First-principles data

1. cubic Cd3Na2S4 [P-43m, cubic]: PBEsol lattice parameter a 6.052 Å, D_calc 3.832 g/cm^3, mean nearest-neighbour (NN) spacing 2.588 Å, mean interatomic distance between sulfur and its 5 nearest neighbouring atoms 2.609 Å
2. monoclinic SnHfW2S8 [C2/m, monoclinic]: PBEsol E_f -0.77 eV/atom
3. monoclinic gallium(III) sulfide: PET-OMAD-S (machine-learned potential) bulk modulus 32 GPa; vs experiment: bulk modulus = 47 GPa (powder, high-pressure X-ray diffraction)
4. (100)-oriented orthorhombic ordered Ga0.25Al0.75N surface [Pmn2_1, orthorhombic], 6.3 Å slab: PBE VBM depth below vacuum 5.87 eV
5. hexagonal TaMoS2Se2 [P-6m2, hexagonal], Ta_Mo^{0}, 24-atom supercell, elemental reference states: PET-OMat-S (machine-learned potential) (remark: doubtful: it includes the strain energy of another functional's geometry) energy of formation -0.24 eV
6. (100)-oriented tetragonal Ga3Zr surface [I4/mmm, tetragonal], 5.9 Å slab: PBEsol electron work function 4.16 eV
7. trigonal ordered W0.5Mo0.5S0.25Se1.75 [P3m1, trigonal]: HSE06@PBE calculated max. energy gap near EF 1.040 eV, calculated HOMO-LUMO gap 1.040 eV
8. rhombohedral Al2O3 (alumina) [R3m, rhombohedral]: HSE06@PBE calculated minimum direct energy gap 6.067 eV; vs experiment: Al2O3 (α, R-3c): band gap = 8.8 eV (direct)
9. (0001)-oriented beta-germanium nitride surface [P6_3/m, hexagonal], 6.2 Å slab: PBE+D3(BJ) (remark: doubtful: it includes the strain energy of another functional's geometry) surface energy per unit area 2.16 J m-2
10. monoclinic ordered Sn0.1Ge0.9 [Cm, monoclinic]: PBEsol lattice parameter a 7.065 Å, lattice parameter b 4.080 Å, cell length c 16.83 Å
11. tetragonal MgBe3O4 [I-42m, tetragonal], Ga_Mg, 1 in every 8 substituted: AM05 total spin magnetic moment of the cell 0.927 μB, maximum spin magnetic moment on a single atom 0.251 μB
12. (11-20)-oriented rhombohedral ordered Ga0.5Al0.5Sb surface [R3m, rhombohedral], 13.2 Å slab: PBEsol VBM depth below vacuum 4.69 eV
13. (100)-oriented orthorhombic Mg3SSeTe surface [Imm2, orthorhombic], 6.4 Å slab: PBEsol surface energy per unit area 0.49 J m-2
14. hexagonal GaAl3PN3 [P6_3mc, hexagonal]: PBE D_calc 3.556 g/cm^3, mean nearest-neighbour (NN) spacing 1.984 Å, lattice parameter a 6.714 Å, cell length c 5.350 Å, mean interatomic distance between nitrogen and its 4 nearest neighbouring atoms 1.966 Å, mean interatomic distance between phosphorus and its 4 nearest neighbouring atoms 2.289 Å
15. Al5NbC6 [C2/m]: MACE-MPA-0 (machine-learned potential) modulus of rigidity (Hill average) 61.65 GPa, Young's modulus (Voigt–Reuss–Hill average) 165.3 GPa, highest zone-center phonon frequency of the computed cell 602.1 cm-1, polycrystalline Poisson's ratio ν (Hill average) 0.341, polycrystalline longitudinal sound velocity 7.952 km/s, S-wave velocity of the polycrystalline material 3.910 km/s
16. monoclinic W2Nb5TiC4 [Pm, monoclinic]: PBEsol E_f -0.50 eV/atom
17. monoclinic AlCu2Ni [P2/m, monoclinic], +3.6% biaxial strain in the (010) plane, indexed on the ordered cell: PBEsol mean density of states in a window of roughly ±0.4 eV centred on EF 0.443 states/eV per atom
18. monoclinic Mo2WC3 [Cm, monoclinic]: r2SCAN lattice parameter a 7.581 Å, lattice parameter b 2.915 Å, cell length c 5.788 Å, D_calc 10.95 g/cm^3, mean nearest-neighbour (NN) spacing 2.194 Å, ∠(a, c) of the conventional cell 102.5 °
19. β-tin nitride [P6_3/m, hexagonal]: mBJ (remark: doubtful) hole effective mass mh* harmonically averaged over directions 2.619 m_e
20. trigonal SnSi5C6 [P3m1, trigonal], V_C^{0} (site 2 of 6), 48-atom supercell, elemental reference states: r2SCAN energy of formation 4.64 eV
21. trigonal Nb2SrBa3O9 [P-3m1, trigonal], Ca_Ba (12-fold site), 1 in every 6 substituted: PBEsol ΔE_sub 0.90 eV
22. alpha-lithium aluminate: vdW-DF-cx cell volume per atom 8.3 Å³ per atom; vs experiment: LiAlO2 (P41212): volume = 10.52 Å³/atom (diffraction)
23. C (carbon), N_C in a sheet, 1 in every 32 substituted: PBEsol lattice parameter a 2.455 Å, z_max − z_min of the atomic positions 0.000 Å, average distance from the dopant site to its 3 nearest neighbors 1.404 Å, relative change in area per atom -0.398 %
24. ordered AlTe0.25Se0.25S0.5, two-dimensional (2D) nanosheet: LAK (remark: doubtful) electron affinity (EA) 3.49 eV